Calculated properties

Compound; Space group; Case; Theory; Result; measured
Zn₃VN₃; P6₃/mmc; -; PET-OMAD-S (machine-learned potential); "shear modulus (Hill average) 42.98 GPa; Young's modulus (Hill average) 115.2 GPa; Poisson's ratio (Hill average) 0.341; longitudinal speed of sound in a polycrystal 5.551 km/s; transverse speed of sound in a polycrystal 2.729 km/s; elastic Debye temperature 399.8 K"; -
lead zirconate titanate 50/50; Pmm2; (001)-plane biaxial strain: +1%; r²SCAN; longest distance from O to its first shell of neighbours 2.136 Å; -
MoSSe; P-3m1; ordered, space group P-3m1, 10% unlike pairs; LDA; calculated band gap 0.48 eV; MoSSe (Janus 1H monolayer, P3m1): optical gap = 1.75 eV (monolayer, 77 K, photoluminescence)
C15b Be₅Au; -; -; BLYP; calculated band gap 0.00 eV; -
monoclinic cobalt diantimonide; -; ε_[100] = +1.2%, uniaxial; PBEsol; "lattice constant a 6.516 Å; lattice constant b 6.310 Å; lattice constant c 6.488 Å; density 8.520 g/cm³; mean distance to the nearest neighbour 2.505 Å; shortest distance from Co to its first shell of neighbours 2.481 Å"; "CoSb2 (P21/c): a = 6.508, b = 6.388, c = 6.543 Å (powder, on the paper's own axes); unstrained CoSb2 (P21/c): density = 8.34 g/cm³ (300 K)"
FeB-type titanium monoboride; -; -; PBEsol; "lattice constant a 6.059 Å; lattice constant b 3.033 Å; lattice constant c 4.526 Å; density 4.686 g/cm³; mean distance to the nearest neighbour 2.069 Å; shortest distance from B to its first shell of neighbours 1.804 Å"; a = 6.14, c = 4.57 Å (polycrystal, Debye-Scherrer X-ray powder diffraction, on the paper's own axes), density = 4.5 g/cm³
protactinium mononitride; P6₃/mmc; -; MACE-MPA-0 (machine-learned potential); energy of formation -1.24 eV/atom; -
CoCu₃Al; P2₁3; -; PBE; net moment 0.06 μB/atom; -